Ca1 Fe1 O6 Sb2 (R3) (on the lattice of CaFeBi2O6) was studied in CAM-B3LYP, where its largest on-site spin moment equals 3.684 μ_B and its median photon energy hν for optical transitions equals 11.56 eV.

intermetallic NdPd2Sn2 (I4/mmm) (-3% uniaxial strain along [100], other dimensions held) was studied in HLE17, where its largest on-site spin moment equals 3.476 μ_B.

Within PBEsol+SOC, wolframite-type NiMoO4 (spins parallel) is found to have a largest on-site spin moment of 1.453 μ_B and a maximum on-site orbital magnetic moment (absolute value) of 0.136 μ_B. In the lab, NiMoO4 (C2/m) shows an ordered moment of 1.45 μB (for Ni, 1.5 K, neutron powder diffraction).

2H delafossite CuCrO2 (+0.75% biaxial strain in the (0001) plane) was studied in DFT (PBEsol), where its largest on-site spin moment equals 2.825 μ_B, its magneto-crystalline anisotropy energy per atom (positive values indicate an easy axis) equals 0.012 meV per atom, its uniaxial magnetocrystalline anisotropy constant Ku (positive for easy axis) equals 0.177 MJ/m³, its mL (most magnetic element) equals -0.030 μ_B, its E_strained − E_unstrained equals 0.778 meV per atom and its average in-plane normal stress (+ tensile, − compressive) equals 1.862 GPa. As measured, unstrained CuCrO2 (R-3m) has an ordered moment of 2.8 μB (single crystal, for Cr, 5 K, neutron diffraction).